1. NbIO6 (R-3): HSE06 calculated E_gap 3.22 eV
2. SrNiTeO6 (#149): r2SCAN+U net spin moment 0.00 μB/atom
3. KBaNiF7 (#9), nonmagnetic calculation: r2SCAN+U ρ 4.15 g/cm3
4. tin(IV) pyrophosphate (#176): r2SCAN V/N 13.8 Å³ per atom; vs expt.: SnP2O7 (Pa-3): volume = 14.04 Å³/atom (diffraction)
5. BaBeSe2 (#15): HSE06 calculated direct gap E_g^dir 3.39 eV
6. CsRh2P2 (I4/mmm), (001) surface, another cut: PBE surface energy 0.50 J/m2
7. Si: silicon with 1 Cu and 2 H added, and 1 Si removed, in charge state −1, structure b56d58: our DFT code (PBEsol) energy referenced to the starting point -1.97 eV
8. Sc2MgZrAs4 (#139), pH: 7: a Pourbaix diagram (r2SCAN, with tabulated energies of ions and oxides) aqueous decomposition free energy ΔG_pbx at 0 V and pH 7 1.53 eV per atom, proportion of atoms other than O and H forming aqueous or gaseous species at 0 V and pH 7 12 %, volume of oxygen-bearing solid decomposition products relative to the original volume at 0 V and pH 7 0.6
9. Hg in 400 nm of Ga18In18N36, doped to 1e18 cm⁻³: VASP (PBE+U) energy level above the valence-band maximum (VBM) 0.7218 eV, base-10 logarithm of the SRH lifetime τ_SRH -8.39 s, open circuit voltage (Voc) 1.24 V
10. Pd2TlIn2 (#164): PBE E_form -0.32 eV per atom
11. ThSnBr6 (#163): r2SCAN+rVV10 net spin moment 0.00 μB/atom
12. Gd2CBr (R-3m): r2SCAN ρ 7.79 g/cm3, decomposition energy ΔE_d (compound minus competing phases) 9 meV/atom, E_coh per atom 5.36 eV per atom, DOS at E_F 0.23 per eV per atom